Compound & Space group & System & Theory & Result & experiment \\
\hline
trigonal In₂AlSb₃ & P3m1 & - & HISS & calculated smallest direct gap 1.112 eV & - \\
orthorhombic Na₂Pd₃O₄ & Immm & -2% axial strain in the [001] direction & DFT-PBEsol & calculated smallest direct gap 0.387 eV & - \\
ScGa2N3 & Cmc21 & - & DD-r²SCANH & calculated smallest direct gap 4.139 eV & - \\
monoclinic MgV₂O₆ & C2/m & P = 16 GPa & DFT-HSE06 & calculated smallest direct gap 3.941 eV & - \\
monoclinic Li₂AlIrO₄ & P2/m & biaxially strained by -1% in the (100) plane & DFT-r2SCAN & calculated smallest direct gap 2.304 eV & - \\
orthorhombic InAl₃P₂As₂ & Cmm2 & lattice parameters set to InAl₃P₂Sb₂ values & DFT-PBEsol & calculated smallest direct gap 0.921 eV & - \\
tetragonal KLaTi₂O₆ & P4/mmm & - & DFT (LDA) & calculated smallest direct gap 2.004 eV & - \\
trigonal ScIn₂N₃ & P-3m1 & biaxially strained by -1.5% in the (0001) plane, cell otherwise fixed & GW (G0W0@HSE06) & calculated smallest direct gap 2.445 eV & - \\
rhombohedral Pb₄SSe₂Te & R3m & P = 6 GPa & mBEEF & calculated smallest direct gap 0.475 eV & - \\
monoclinic C₅Si₃ & Cm & - & DFT-HSE06 & calculated smallest direct gap 2.727 eV & - \\
trigonal Mg₂SiO₄ & P-3m1 & +1.2% axial strain in the [1-100] direction & DFT-PBEsol & calculated smallest direct gap 4.648 eV & unstrained Mg2SiO4 (forsterite, Pnma): band gap = 8.7 eV (300 K, normal-incidence specular reflectance) \\
tetragonal Cd₄ZnSeTe₄ & I-4m2 & biaxially strained by -2.25% in the (001) plane & r²SCAN0 & calculated smallest direct gap 2.347 eV & - \\
SnZrCl6 & R-3 & +1.6% uniaxial strain along [0001] & DFT-HSE06 & calculated smallest direct gap 3.388 eV; energy relative to the unstrained cell 0.450 meV/atom; uniaxial stress, positive in tension 0.306 GPa & - \\
wurtzite CdTe & P63mc & +3% biaxial strain in the (11-20) plane & DFT-HSE06 & calculated smallest direct gap 1.222 eV; energy relative to the unstrained cell 12.52 meV/atom; mean in-plane stress, positive in tension 1.886 GPa & CdTe (P63mc): band gap = 1.47 eV (film, UV-Vis absorption) \\
orthorhombic B₂NP & Pmn2₁ & P = 12 GPa & TASK & calculated smallest direct gap 0.887 eV & - \\
trigonal Mg₂Pb₄Se₅Te & P3m1 & - & MGGAC & calculated smallest direct gap 1.716 eV & - \\